First-principles data

Task: estimate the PET-MAD result for Ba₃Al₄O₉ (C2) (temperature: 1200).
Answer: mean linear thermal expansion from 300 K to 1200 K in dynamics under a universal potential 9.1 10⁻⁶/K and largest less least expansion among the cell's axes, from 300 K to 1200 K, in dynamics under a universal potential 9.6 10⁻⁶/K

Task: estimate the r²SCAN+rVV10 result for Nb₄O₉I₂ (C2/m).
Answer: shear modulus 33 GPa and Young's modulus 84 GPa

Task: estimate the r²SCAN linear response, Monte Carlo result for CaTcO₃ (Pm3̄m).
Answer: Néel temperature by linear response 918 K
Experimentally, CaTcO3 (Pnma) has a Néel temperature of 800 K (roughly, by neutron diffraction).

Q: What does PBE give for NaCr₃O₈ (C2/m)?
A: The largest atomic moment is 2.07 μB, the magnetisation is 0.00 T and the lead of parallel spins over the best other order is -24 meV per magnetic atom.

Q: What does r2SCAN give for LuSc₂Pt₄In (R3m)?
A: The energy of formation is -1.18 eV per atom.

Q: What does r2SCAN give for Sc₂Fe₂C₃ (C2/m)?
A: The density is 4.91 g/cm³, the energy above competing phases is 84 meV/atom, the cohesive energy is 6.04 eV/atom and the states at Fermi level is 0.24 per eV per atom.

Task: estimate the PBE result for Mo₃Co₃Ge₂P (P6̄2m).
Answer: energy of formation -0.28 eV per atom

Q: What does r²SCAN+U give for RbMnO(TeO₃) (C2/m)?
A: The largest atomic moment is 3.21 μB, the magnetisation is 0.00 T and the lead of parallel spins over the best other order is -35 meV per magnetic atom.